First-principles data

* F6 K1 Tc1 [R-3, no. 148]: r2SCAN+rVV10 (remark: the magnetic order is undecided) largest atomic magnetic moment 1.08 μB, net magnetization 0.21 T, energy advantage of parallel spin alignment over the best alternative arrangement 0.0 meV per magnetic atom
* cobalt pyrovanadate (Co₂V₂O₇) [C2/m, no. 12]: r2SCAN+U average volume per atom 12.0 Å³ per atom [lab value: Co2V2O7 (P21/c): volume 11.71 Å³/atom (diffraction)]
* C1 Mo3 S3 [P6₃/m, no. 176]: DFT-PBE volumetric mass density 5.83 g/cm3, energy above the convex hull of competing phases 138 meV atom⁻¹, cohesive energy per atom 5.62 eV per atom
* B1 C2 Re5 [P3m1, no. 156]: DFT-r2SCAN shear modulus 273 GPa, Young's modulus E 670 GPa
* Li8 P1 U1 [Cmcm, no. 63]: DFT-r2SCAN (remark: the magnetic order is undecided) total magnetic moment per atom 0.32 μB/atom
* manganese tungstate (MnWO₄) [F-43m, no. 216]: DFT-HSE06 largest atomic magnetic moment 4.06 μB, net magnetization 0.00 T, energy advantage of parallel spin alignment over the best alternative arrangement -8 meV per magnetic atom [lab value: MnWO4 (P2/c): ordered moment 4.6 μB (for Mn, at a low temperature, by neutron powder diffraction, on a polycrystal)]
* CaLu2HfO4F4 [I-4]: DFT-r2SCAN average volume per atom 12.5 Å³ per atom
* Ca1 F6 Na1 Y1 [Imm2, no. 44]: DFT-r2SCAN heat of formation -4.07 eV per atom